## S4 Te1 Zn5 in No. 119
DFT-PBEsol results
formation enthalpy: -0.69 eV/atom

## β-indium monoselenide in No. 194
DFT (LDA) results
calculated smallest valence-to-conduction band gap at the same k-point: 0.286 eV
experimental value: band gap 1.34 eV (as the energy of the lowest free exciton, at 17 K, by optical absorption, on a single crystal)

## Al3 As1 P1 Sb1 in No. 156
DFT-PBE results
remark: doubtful
relative permittivity ε_r (electronic contribution, averaged over directions): 10.10
long-wavelength index of refraction (isotropic average): 3.178

## Ba1 Hf2 O6 Sr1 in No. 65
MACE-MPA-0 (machine-learned potential) results
G_VRH: 93.96 GPa
Hill Young's modulus E_H: 234.1 GPa
Voigt-Reuss-Hill Poisson ratio ν_VRH: 0.246
longitudinal wave velocity of the polycrystalline aggregate: 5.991 km/s
transverse sound velocity v_t of the polycrystalline aggregate: 3.478 km/s
Debye temperature (elastic): 471.3 K

## potassium niobate in No. 99, biaxially strained by -2.4% in the (001) plane
DFT-r2SCAN results
remark: doubtful: it relaxed to a cell whose proportions differ from the given one's by over 8%
strain energy: 16.40 meV atom⁻¹
mean biaxial stress (tension positive): -7.595 GPa

## Ga4 N3 Sb1 in No. 156
DFT (LDA) results
formation enthalpy: -0.47 eV/atom

## BaPbZr2O6 in Pmm2, -3% biaxial strain in the (001) plane
DFT-PBEsol results
longest center-to-vertex distance in the Ba coordination polyhedron: 3.265 Å
(001) out-of-plane strain: 3.662 %

## Mg14 Sn1 Zr1 in No. 38
MACE-MPA-0 (machine-learned potential) results
formation enthalpy: -0.03 eV/atom